r2SCAN and r2SCAN+rVV10 predicts that MgCa4Te5 in No. 166 has a static dielectric constant of 12.9. r2SCAN and r2SCAN+rVV10 predicts that scandium iodide in No. 148 has a static dielectric constant of 8.4. r2SCAN meta-GGA gives BaAg2Hg2O4 in P4/nbm a static dielectric constant of 9.9. r2SCAN+U and HSE06 gives Zn2Ni11O13 in Immm a static dielectric constant of 12.9. r2SCAN meta-GGA predicts that Cr2MoSi6 in No. 21 has a static dielectric constant of 55.1. r2SCAN meta-GGA gives BiScTeO6 in P-31c a static dielectric constant of 28.7. r2SCAN meta-GGA predicts that Ca4TiN4 in P-1 has a static dielectric constant of 15.7. r2SCAN and r2SCAN+rVV10 predicts that C4H4Li2O6 in Cc has a static dielectric constant of 4.1. r2SCAN and r2SCAN+rVV10 gives BaSrTeS in R3m a static dielectric constant of 11.5. r2SCAN meta-GGA gives zinc-blende AlAs in F-43m a static dielectric constant of 10.2. When it is measured, the static permittivity is 10.06 (300 K, derived from the measured refractive index). r2SCAN meta-GGA gives yttrium metaphosphate in No. 9 a static dielectric constant of 5.6. r2SCAN meta-GGA gives Cd4OF6 in No. 137 a static dielectric constant of 8.4. r2SCAN+U and HSE06 gives iron phosphate in No. 61 a static dielectric constant of 5.2. r2SCAN+U and HSE06 predicts that iron(II) sulfite in No. 148 has a static dielectric constant of 8.5. r2SCAN meta-GGA predicts that AlTaO4 in I41md has a static dielectric constant of 29.5. r2SCAN meta-GGA gives InYF6 in No. 225 (remark: has imaginary modes) a static dielectric constant of 5.5. r2SCAN meta-GGA predicts that Al4CaS7 in No. 31 has a static dielectric constant of 7.5. r2SCAN and r2SCAN+rVV10 gives C6H3Li2N3O7 in P21 a static dielectric constant of 5.0. r2SCAN and r2SCAN+rVV10 gives AuBiSeS in No. 160 a static dielectric constant of 29.7. r2SCAN+U and HSE06 predicts that sodium manganese silicate in No. 7 has a static dielectric constant of 5.6. r2SCAN meta-GGA predicts that Zn2SrF6 in No. 12 has a static dielectric constant of 7.5. r2SCAN+U and HSE06 predicts that VSnSr2O6 in No. 14 has a static dielectric constant of 27.4. r2SCAN and PBEsol+U gives copper cobalt tin sulfide in No. 121 a static dielectric constant of 14.6. r2SCAN and HSE06 gives AlNiNd3S7 in No. 173 a static dielectric constant of 14.6. r2SCAN and HSE06 gives IrInMg2O6 in No. 146 a static dielectric constant of 13.9. r2SCAN meta-GGA gives MgRh2Se4 in Fd-3m a static dielectric constant of 13.4. r2SCAN meta-GGA gives BaF4 in P21/m a static dielectric constant of 17.4. r2SCAN+U and HSE06 predicts that Fe10O11 in No. 2 has a static dielectric constant of 19.6. r2SCAN meta-GGA predicts that ordered Sr0.5Ca1.5Ge in No. 26 has a static dielectric constant of 25.1. r2SCAN and r2SCAN+rVV10 predicts that ZnLa2Se4 in No. 227 has a static dielectric constant of 17.7. r2SCAN and HSE06 gives AlNiLa3S7 in No. 173 a static dielectric constant of 16.1. r2SCAN and r2SCAN+rVV10 predicts that ZnBa2S3 in No. 62 has a static dielectric constant of 12.0.